DFT results

[PBEsol] Y4Si3GeO14 [Pm] (remark: doubtful): harmonic mean of the directional hole effective masses = 4.283 m_e
[PET-MAD-S 1.6 (machine-learned potential)] RhPt5 [C2/m, monoclinic]: G_Hill = 51.58 GPa, polycrystalline Young's modulus (Hill) = 143.6 GPa, isotropic Poisson ratio (VRH) = 0.392, longitudinal sound speed in the polycrystalline material = 3.840 km/s, speed of sound (shear waves, polycrystal) = 1.617 km/s, Debye temperature from elastic wave velocities = 220.1 K
[HSE06] LiCa4B3N6 [Im-3m, cubic]: cell parameter a = 7.100 Å, theoretical density = 2.633 g/cm³, mean distance to the closest neighbouring atom = 1.742 Å [experiment: a = 7.105 Å (cubic), density 2.626 g/cm³ (cubic, X-ray density)]
[HSE06] LiZn2GaS4 [I-42m, tetragonal]: enthalpy of formation = -1.07 eV/atom
[WC] D023 Pd3In (remark: doubtful: the average over energy may be far from the value at the Fermi level itself, and can even change the other way): mean density of states in a window of roughly ±0.2 eV centred on E_F = 0.475 states/eV per atom
[PBEsol] InAl4Sb5 [I-4]: average volume per atom = 30.3 Å³ per atom
[r2SCAN] MgBeC4 [Cmmm, orthorhombic] (remark: doubtful): harmonic mean of the directional hole effective masses = 1.527 m_e
[GW (G0W0 from r²SCAN)] In8NP7 [P-4m2, tetragonal]: calculated E_gap = 0.53 eV
[PBEsol] Sc8Si5C [I-4]: mean density of states in a window of roughly ±0.4 eV centred on E_F = 0.503 states/eV per atom
[MS-B86bl] Ni2CuIn [P4/mmm, tetragonal]: enthalpy of formation = -0.05 eV/atom
[r2SCAN] FeCu2Ga4 [I4/mmm, tetragonal], (100) in-plane biaxial strain of -3% (remark: doubtful): energy relative to the unstrained structure = 21.84 meV/atom
[PBEsol] MgCdTe2 [P-4m2, tetragonal], (001) in-plane biaxial strain of +3%: energy relative to the unstrained structure = 6.396 meV/atom, average in-plane normal stress (+ tensile, − compressive) = 1.007 GPa
[r2SCAN] Nb3Ru6InGa2 [Immm, orthorhombic]: theoretical density = 10.48 g/cm³, mean distance to the closest neighbouring atom = 2.655 Å, cell parameter a = 4.396 Å, b = 6.227 Å, c-axis lattice parameter = 13.19 Å, average distance d_avg from Ga to the 8 nearest atoms = 2.674 Å
[r2SCAN] Li2PtH6 [Fm-3m, cubic]: cell parameter a = 6.691 Å, theoretical density = 4.768 g/cm³, mean distance to the closest neighbouring atom = 1.793 Å, shortest bond length from Li to its first coordination sphere = 2.366 Å, largest Li–ligand distance in the first coordination shell = 2.366 Å [experiment: a = 6.768 Å (295 K, powder X-ray diffraction)]
[r2SCAN] Sb2O2Te [I4/mmm, tetragonal]: enthalpy of formation = -0.77 eV/atom
[HSE06] BaSrCa2Sb2O [I4mm, tetragonal], (001) in-plane biaxial strain of -2.4% (remark: without LO-TO splitting): highest-frequency Γ mode without LO–TO splitting = 308 cm-1